| Compound | Symmetry | System | Method | Result | measured |
|---|---|---|---|---|---|
| Ti3C2N | I4/mmm | - | PBEsol | bulk modulus 279 GPa | - |
| CsCl-type ScRu | - | - | PBEsol | volume 16 Å³ per atom | volume 16.43 Å³/atom (diffraction) |
| CuYCl4 | I-4 | - | DSH | calculated band gap 6.9 eV | - |
| intermetallic LaScZn$_2$ | No. 123 | - | HSE06 | volume 23 Å³ per atom | - |
| MgHg4S4Se | R3m | - | PBEsol | energy of formation -0.4 eV per atom | - |
| Zn$_4$GeSe$_5$ | No. 79 | - | PET-OMAD-S (machine-learned potential) | lowest optical phonon at the zone centre (negative if imaginary) 60.65 cm⁻¹ | - |
| HgZnSi$_2$P$_4$ | No. 82 | - | PBEsol | volume 20 Å³ per atom | - |
| Ta$_6$O (tantalum oxide) | No. 12 | +1.2% biaxial strain parallel to (001) | r2SCAN | density of states within about 0.2 eV of the Fermi level 0.488 states/eV per atom; energy relative to the unstrained cell 4.640 meV/atom; mean in-plane stress, positive in tension 3.795 GPa | - |
| RbCdAs (rubidium cadmium arsenide) | No. 129 | - | TPSSh | calculated band gap 0.8 eV | - |
| aluminum vanadate (AlVO$_4$) | No. 12 | - | r2SCAN0 | calculated smallest direct gap 5.450 eV | - |
| Cs$_2$TiBr$_5$I | No. 107 | -1% biaxial strain parallel to (110) | HSE06 | calculated band gap 2.3 eV | - |
| InGeGaTe$_3$ | No. 107 | +1% biaxial strain parallel to (100) | r2SCAN | lattice constant c 19.31 Å; density 6.205 g/cm³; mean distance to the nearest neighbour 2.877 Å; shortest distance from Ge to its first shell of neighbours 2.756 Å; longest distance from Ge to its first shell of neighbours 2.987 Å; strain normal to the (100) plane -0.702 % | - |